At the PET-MAD-S 1.6 (machine-learned potential) level, NbAl2 (space group P6/mmm) shows a G_VRH of 73.77 GPa, an E_VRH of 188.8 GPa, a C11 of 222.3 GPa, a C12 of 111.3 GPa, a C13 of 79.32 GPa and a C33 of 304.3 GPa. At the optB88-vdW level, greenockite (cadmium monosulfide) shows a G_VRH of 15.60 GPa, an E_VRH of 42.94 GPa, a C11 of 79.92 GPa, a C12 of 50.32 GPa, a C13 of 42.41 GPa and a C33 of 89.39 GPa. Experimentally, CdS (P63mc) has a shear modulus of 15 GPa, a Young's modulus of 42 GPa (hexagonal, polycrystal, 293 K), a C11 of 86.5 GPa, a C12 of 58.1 GPa (wurtzite, 300 K), a C13 of 51 GPa and a C33 of 93.6 GPa (hexagonal, single crystal, constant electric field). According to PET-OMat-S (machine-learned potential), fluoroperovskite caesium calcium fluoride has a G_VRH of 27.06 GPa, an E_VRH of 68.11 GPa, a C11 of 91.83 GPa, a C12 of 24.61 GPa, a C44 of 23.40 GPa and a ν (Hill average) of 0.259. In experiments on it, the shear modulus is 30.6 GPa (Voigt average of measured elastic constants), the C11 is 102 GPa, the C12 is 25.3 GPa and the C44 is 25.5 GPa. At the PET-OMAD-S (machine-learned potential) level, Cd2BeS2Se (space group Imm2) shows a G_VRH of 23.85 GPa, an E_VRH of 63.76 GPa, a ν (Hill average) of 0.337, a polycrystalline longitudinal sound velocity of 4.499 km/s, a shear sound speed (polycrystalline) of 2.232 km/s and an elastic Debye temperature θD of 267.0 K. At the EAM (force field) level, Au4Ag (space group C2/m) shows a G_VRH of 30.30 GPa and an E_VRH of 85.28 GPa. At the PET-OMat-S+D3(BJ) (machine-learned potential) level, InGa2Sb3 (space group P3m1) shows a G_VRH of 23.13 GPa, an E_VRH of 59.37 GPa, a C11 of 80.54 GPa, a C12 of 30.21 GPa, a C13 of 25.33 GPa and a C33 of 88.76 GPa. At the SevenNet-0 (machine-learned potential) level, Mn (space group Fm-3m) shows a G_VRH of 44.70 GPa, an E_VRH of 126.7 GPa, a C11 of 277.2 GPa, a C12 of 241.3 GPa and a C44 of 80.89 GPa. In experiments on Mn (I-43m), the Young's modulus is 200 GPa (293 K). In experiments on Mn (α, cubic, I-43m), the shear modulus is 78 GPa. According to PBEsol, SiSn (space group R-3m) has a G_VRH of 37.24 GPa, an E_VRH of 92.86 GPa, a C11 of 118.1 GPa, a C12 of 37.25 GPa and a C13 of 28.74 GPa. According to MACE-MPA-0 (machine-learned potential), Cs2MnCl6 (space group Fm-3m) has a G_VRH of 5.06 GPa, an E_VRH of 12.02 GPa, a C11 of 13.59 GPa, a C12 of 2.83 GPa, a C44 of 4.86 GPa and a ν (Hill average) of 0.188. According to PET-OMat-S (machine-learned potential), TiGaAl2Sb4 (space group P-4m2) has a G_VRH of 15.72 GPa, an E_VRH of 42.46 GPa, a C11 of 75.10 GPa, a C12 of 23.06 GPa, a C13 of 40.58 GPa and a C33 of 70.00 GPa. According to MACE-MPA-0 (machine-learned potential), Hf5NbC2N4 (space group P-3m1) has a G_VRH of 151.9 GPa, an E_VRH of 385.9 GPa, a C11 of 484.1 GPa, a C12 of 177.8 GPa, a C13 of 192.5 GPa and a C33 of 426.8 GPa. According to PBEsol, spinel ZnIn2O4 (space group Fd-3m) has a G_VRH of 60.27 GPa, an E_VRH of 159.4 GPa, a C11 of 212.8 GPa, a C12 of 118.6 GPa and a C44 of 71.09 GPa.